First-principles data

monoclinic Al₂Mn₃O₈ (C2/m, No. 12) by DFT-HSE06 => frequency of the strongest infrared line in HSE06 639 cm⁻¹, strength of the strongest infrared line in HSE06 2235 km/mol per formula unit, strength per volume of all the infrared lines in HSE06 88.97 km/mol per Å³, share of the strongest infrared line in the strength of all, in HSE06 19 %, highest vibration at Γ, without the longitudinal shift, in HSE06 771 cm⁻¹
cubic Ti₃Zn₂O₈ by DFT-HSE06 (remark: with a line 84% as strong at 309 cm⁻¹) => frequency of the strongest infrared line in HSE06 529 cm⁻¹
tetragonal FeLi₂F₆ (P4₂/mnm, No. 136) by DFT-HSE06 (remark: with a line 84% as strong at 195 cm⁻¹) => frequency of the strongest infrared line in HSE06 258 cm⁻¹
orthorhombic FeLa₃O₆ (Cmc2₁, No. 36) by DFT-HSE06 (remark: with a line 98% as strong at 286 cm⁻¹) => frequency of the strongest infrared line in HSE06 301 cm⁻¹
hexagonal CaOHCl (P6₃mc, No. 186) by HSE06+D3 (remark: with a line 88% as strong at 351 cm⁻¹) => frequency of the strongest infrared line in HSE06 661 cm⁻¹
cubic perovskite MgAgF₃ by DFT-HSE06 (remark: with a line 97% as strong at 500 cm⁻¹) => frequency of the strongest infrared line in HSE06 273 cm⁻¹
rhombohedral CrDy₃O₆ (R3̄, No. 148) by DFT-HSE06 (remark: with a line 94% as strong at 450 cm⁻¹) => frequency of the strongest infrared line in HSE06 362 cm⁻¹
tetragonal NiSb₂O₆ (P4₂/mnm, No. 136) by DFT-HSE06 (remark: with a line 99% as strong at 481 cm⁻¹) => frequency of the strongest infrared line in HSE06 668 cm⁻¹
monoclinic MoCr₃La₂Sr₂O₁₂ (C2/m, No. 12) by DFT-HSE06 (remark: with a line 99% as strong at 554 cm⁻¹) => frequency of the strongest infrared line in HSE06 585 cm⁻¹
Li3FeF6 (R-3) by DFT-HSE06 (remark: with a line 81% as strong at 125 cm⁻¹) => frequency of the strongest infrared line in HSE06 471 cm⁻¹
ilmenite-type SnTiO₃ (R3̄, No. 148) by HSE06+D3 (remark: with a line 92% as strong at 415 cm⁻¹) => frequency of the strongest infrared line in HSE06 268 cm⁻¹
ZnInAlS4 (I-4) by DFT-HSE06 (remark: with a line 94% as strong at 314 cm⁻¹) => frequency of the strongest infrared line in HSE06 449 cm⁻¹
orthorhombic Sb2Se3 (Pnma) by HSE06+D3 => frequency of the strongest infrared line in HSE06 91 cm⁻¹, strength of the strongest infrared line in HSE06 1039 km/mol per formula unit, strength per volume of all the infrared lines in HSE06 23.89 km/mol per Å³, share of the strongest infrared line in the strength of all, in HSE06 34 %, highest vibration at Γ, without the longitudinal shift, in HSE06 237 cm⁻¹ [expt.: highest zone-centre phonon = 213 cm⁻¹ (at 300 K, by Raman spectroscopy, on a single crystal)]
rhombohedral Mg₃TeO₆ (R3̄, No. 148) by DFT-HSE06 (remark: with a line 83% as strong at 688 cm⁻¹) => frequency of the strongest infrared line in HSE06 432 cm⁻¹
BaAg2SnS4 (I222) by DFT-HSE06 (remark: with a line 100% as strong at 354 cm⁻¹) => frequency of the strongest infrared line in HSE06 171 cm⁻¹
MnTa2O6 (P42/mnm) by DFT-HSE06 (remark: with a line 88% as strong at 279 cm⁻¹) => frequency of the strongest infrared line in HSE06 207 cm⁻¹